{"compound": "tetragonal SnHfPb2O6", "space_group": "I4mm", "system": "using the Pb2HfTiO6 cell parameters", "method": "r2SCAN", "calculated energy gap [eV]": 2.97}
{"compound": "trigonal Mo2AlKO8", "space_group": "P-3m1", "system": "under 1.5 GPa", "method": "PBEsol", "calculated energy gap [eV]": 3.95}
{"compound": "HfSiO4", "space_group": "C2/m", "measured": "HfSiO4 (amorphous): band gap 6.0 eV", "method": "HSE06", "calculated energy gap [eV]": 5.93}
{"compound": "Ta3MoSe8", "system": "sheet", "method": "LDA", "calculated energy gap [eV]": 0.00}
{"compound": "h-BN", "system": "under uniaxial strain of +3% in the [11-20] direction", "measured": "unstrained BN (hexagonal (α-BN), P63/mmc): band gap 6.0 eV (approximate)", "method": "GFN1-xTB (tight binding)", "calculated energy gap [eV]": 3.25}
{"compound": "trigonal Co2Ir", "space_group": "P-3m1", "system": "(0001) biaxial strain, ε = +0.8%", "method": "LDA", "calculated energy gap [eV]": 0.00}
{"compound": "monoclinic SiCO4", "space_group": "C2", "system": "under 5 GPa", "method": "PBE0@PBE", "calculated energy gap [eV]": 7.69}
{"compound": "tetragonal Al2TiLaO6", "space_group": "P4/mmm", "method": "PBEsol", "calculated energy gap [eV]": 0.00}
{"compound": "Pb2SSe", "space_group": "Pmm2", "measured": "PbS0.5Se0.5 (alloy, Fm-3m): band gap 0.33 eV (300 K)", "method": "GW (G0W0 from PBE)", "calculated energy gap [eV]": 0.91}
{"compound": "tetragonal CdPbSe2", "space_group": "P4/mmm", "system": "under 1.5 GPa", "method": "BLYP", "calculated energy gap [eV]": 0.00}
{"compound": "Al2PAs", "space_group": "P3m1", "system": "on the lattice of Ga2PAs", "method": "r²SCAN+D3(BJ)", "calculated energy gap [eV]": 2.05}
{"compound": "SiSb2O7", "space_group": "P63/m", "method": "PBEsol+D3", "calculated energy gap [eV]": 1.77}
{"compound": "trigonal YLaO3", "space_group": "P3m1", "method": "revPBE", "calculated energy gap [eV]": 4.10}
{"compound": "trigonal PtPF", "space_group": "P3m1", "system": "under 2 GPa", "method": "HSE06", "calculated energy gap [eV]": 1.05}
{"compound": "In2AlAs3", "space_group": "P3m1", "method": "HSE06", "calculated energy gap [eV]": 0.62}
{"compound": "orthorhombic Zr2SrBaO6", "space_group": "Amm2", "system": "under uniaxial strain of +1.2% in the [001] direction", "method": "AM05", "calculated energy gap [eV]": 3.22}